Simulation summary

The (11-20) surface plane of MgCo4Ga3 [R-3m, #166] (10.1 Å thick film) was studied in HISS, where its calculated bandgap equals 0.0 eV.
Within DFT-HSE06, ScNbO4 [C2/m, #12] is found to have a calculated largest gap near EF of 4.902 eV and a calculated HOMO-LUMO energy gap ΔEHL of 4.902 eV. Experiment gives ScNbO4 (P2/c) an optical gap of 4.8 eV (from a fit with excitons, not a Tauc plot, at room temperature, by diffuse reflectance, on a powder).
Within DFT-PBEsol, BeZn2S3 [Imm2, #44] is found to have a hole effective mass (harmonic mean over directions) of 0.454 mₑ, a shear modulus (VRH average) of 42.54 GPa, a VRH Young's modulus of 109.2 GPa, a Poisson's ratio (Hill) of 0.284 and an isotropic aggregate VP of 6.125 km s⁻¹.
La6PdPt3Ge4 [C2] was studied in DFT-r2SCAN, where its N(E) within ~0.4 eV of EF equals 0.721 states/eV per atom and its mixing energy relative to La3Pd2Ge2 and La3Pt2Ge2 in the Immm structure equals -0.046 meV/atom.
Within DFT-r2SCAN, an ultrathin sheet of ordered PtS0.5Se1.5 is found to have a lattice constant a of 6.337 angstrom, a unit cell dimension b of 7.314 angstrom and a thickness between the outermost atoms of 2.709 angstrom.
Within DFT-PBEsol, the (100) surface plane of Mn3Co [I4/mmm, #139] (8.7 Å thick film) (remark: doubtful) is found to have an E_surf of 3.3 J/m².
Substitutional Zn on the Cu site (Zn_{Cu}) in Hf4CuGaC2 [P-6m2, #187] (site fraction 1/4) was studied in DFT (LDA) (remark: doubtful: it includes the strain energy of another functional's geometry), where its energy of substitution equals -0.3 eV.
Within SevenNet-l3i5 (machine-learned potential), Pd5Au4Bi [P4/mmm] (remark: without LO-TO splitting) is found to have a highest Γ-point phonon frequency of 150 1/cm.
Within DFT-PBEsol, a (110)-oriented film of Ca4ZrPd5 (~10 Å thick ({110} of the parent cubic lattice)) (remark: doubtful) is found to have a N(E) within ~0.2 eV of EF of 0.534 states/eV per atom.
The (100) surface plane of BeZnSn2As4 [I-4, #82] (5.7 Å thick film) was studied in DFT-HSE06, where its E_surf equals 0.8 J/m².
Substitutional Bi on the Ge site (Bi_{Ge}) in orthorhombic CuGeO3 (12.5% Bi doping) was studied in r²SCAN+D3(BJ) (remark: not the ground state), where its lattice constant a equals 8.202 angstrom, its unit cell dimension b equals 2.986 angstrom, its lattice parameter c equals 4.884 angstrom, its avg. dopant–NN distance (4 neighbors) equals 2.099 angstrom and its ΔV/V (per-atom volumes) equals 1.911 %.
The (110) surface plane of B2 ScZn [Pm-3m, #221] (11.7 Å thick film) was studied in OFR2, where its calculated bandgap equals 0.0 eV.
An ultrathin sheet of TaMoTe4 [Pmn2_1, #31] (1-layer slab) was studied in DFT (LDA), where its energy of cleavage equals 0.4 J/m².
Within TASK, ordered ZrCuGe0.5Si0.5Sb [P-4m2, #115] is found to have a N(E) within ~0.4 eV of EF of 0.192 states/eV per atom.
Within SevenNet-0 (machine-learned potential), neutral antisite Mo on the Pt sublattice (Mo_{Pt}) in Mo6PtAl [P-4m2, #115] (32-site supercell, all Δμ = 0 relative to the elemental phases) is found to have a ΔEf of 0.7 eV.
Substitutional Ta on the Ti site (Ta_{Ti}) in ordered MgZr0.5Ti0.5O3 [P4mm, #99] (site fraction 1/4) was studied in DFT-HSE06, where its calculated HOMO-LUMO energy gap ΔEHL equals 0.000 eV.
Sb substituting for As in Ca2ZnNAs [P4/mmm] (1 in 6) was studied in DFT-r2SCAN, where its energy of substitution equals 0.4 eV.
Within DFT-r2SCAN, the (10-10) surface plane of WRu5 [P-62m, #189] (8.2 Å thick film) is found to have an avg. NN distance rNN of 2.626 angstrom, a distance between the top and bottom atomic planes of the slab of 6.699 angstrom and a smallest interatomic separation of 2.609 angstrom.
Neutral antisite Mn on the I sublattice (Mn_{I}) in Mn2GeI6 [P-31m, #162] (27 atoms/cell) was studied in DD-RSH-CAM (remark: not the ground state; doubtful: the step to a band edge, which was taken from another method's bands, may not hold here), where its calculated largest gap near EF equals 2.084 eV and its calculated HOMO-LUMO energy gap ΔEHL equals 2.084 eV.
S substituting for O (site 2 of 2) in Ca3WO6 [R-3] (1 in 24) was studied in DFT (LDA) (remark: doubtful: it includes the strain energy of another functional's geometry), where its energy of substitution equals 3.4 eV.
Within SOGGA, Zr2IrPtGaAl [Amm2] (remark: doubtful: it includes the strain energy of another functional's geometry) is found to have a mixing energy relative to Zr2Pt2GaAl and Zr2Ir2GaAl in the P-6m2 structure of 7.030 meV/atom.
Within DFT-PBEsol, GeCr2VS6 [R3, #146] is found to have a N(E) within ~0.4 eV of EF of 0.421 states/eV per atom, a spin polarisation near the Fermi level of 57.46 % and a maximum spin magnetic moment on a single atom of 2.579 μB.
The (101) surface plane of Fe8Si [I4/mmm, #139] (12.5 Å thick film) was studied in DFT-HSE06, where its calculated bandgap equals 0.0 eV.
The neutral In self-interstitial (In_{i}) in Ba3In4Ge2 [C2/m, #12] (27-site supercell, all Δμ = 0 relative to the elemental phases) was studied in DFT-HSE06 (remark: doubtful: it includes the strain energy of another functional's geometry), where its ΔEf equals 1.6 eV.
A neutral Si vacancy defect (Vac_{Si}) in Sr2CaPt7Si2 [C2/m, #12] (36-site supercell, all Δμ = 0 relative to the elemental phases) was studied in DFT-PBEsol, where its ΔEf equals 1.8 eV.
The (100) surface plane of YRuO3 [Pnma, #62] (11.6 Å thick film) was studied in DFT-r2SCAN, where its avg. NN distance rNN equals 2.045 angstrom, its distance between the top and bottom atomic planes of the slab equals 10.76 angstrom and its smallest interatomic separation equals 1.925 angstrom.
The (001) surface plane of Nb6WMo5 [Immm, #71] (20.3 Å thick film) was studied in DFT (LDA), where its WF equals 4.3 eV.
Within r²SCAN+D3(BJ), ZrSiS4 [P2/m, #10] is found to have a ρ of 3.334 g/cm3, an avg. NN distance rNN of 2.384 angstrom, an average distance from Si to its 6 nearest neighbors of 2.353 angstrom and an average distance from Zr to its 6 nearest neighbors of 2.544 angstrom.
Within r²SCAN+rVV10, substitutional As on the Se site (As_{Se}) (next to 1 Ca, 4 Mg and 1 Mn) in CaMg2MnSe4 [Fmmm, #69] (site fraction 1/16) is found to have an energy of substitution of 2.3 eV.
A neutral Al vacancy defect (Vac_{Al}) (site 3 of 3) in InAl5 [P4/mmm, #123] (In-rich case, periodic cell with 54 atoms) was studied in DFT-r2SCAN, where its ΔEf equals 0.3 eV.
Substitutional Hf on the Zr site (Hf_{Zr}) in ZrMnP [Pnma, #62] (25% Hf doping) was studied in DFT-r2SCAN, where its N(E) within ~0.4 eV of EF equals 0.402 states/eV per atom, its spin polarisation near the Fermi level equals -7.44 %, its total spin magnetic moment of the cell equals 8.672 μB and its maximum spin magnetic moment on a single atom equals 2.616 μB.
Within r²SCAN+rVV10, P substituting for O (site 2 of 2) in Ba3Fe2O5Te [P4/mmm] (1 in 15) (remark: not the ground state; doubtful: the cells may differ in a second way, such as a distortion that only some of them made, so their differences needn't come from the stated change) is found to have a N(E) within ~0.4 eV of EF of 0.229 states/eV per atom and a spin polarisation near the Fermi level of -40.75 %.